DFT results

Calculations on Zn5MgS3Se3 (P3m1) ((0001)-plane biaxial strain: -1.2%) with PBEsol yield an ε_s of 9.0.

With HISS, we obtain for Pt3CaSi (I4mm) a volume of 17.6 Å³ per atom.

With B3LYP, we obtain for defect chalcopyrite manganese gallium selenide ((001)-plane biaxial strain: -1.2%) (remark: without LO-TO splitting) a highest optical phonon frequency at Γ of 237 cm^-1. When unstrained MnGa2Se4 (I-4) is measured, the highest zone-centre phonon is 255.3 cm⁻¹ (single crystal, 295 K, polarised Raman).

Calculations on CaBa3Te4 (Cmmm) with SevenNet-0 (machine-learned potential) yield a volume of 41.4 Å³ per atom.